compound  symmetry  case  functional  remark  result  experiment
Cd3Zn5S8  Pm  -  Stillinger-Weber (force field)  -  Debye temperature derived from elastic moduli 340.3 K  -
ordered CdS0.5Se0.5  Pmn2_1  (100) face, d_slab = 8.3 Å  PBE  doubtful: it includes the strain energy of another functional's geometry  surface energy 0.25 J/m²  -
wurtzite ZnTe  P63mc  -  HSE06@PBE  -  calculated Eg^dir 2.245 eV  ZnTe (P63mc): band gap = 2.3 eV (nanostructure, micro-photoluminescence of single nanowires at room temperature)
ordered In0.25Al0.75N  P3m1  titanium incorporated on the indium sublattice, 1 out of 4  HSE06  doubtful  total spin moment per cell 0.500 μB; max. atomic spin moment ms 0.204 μB  -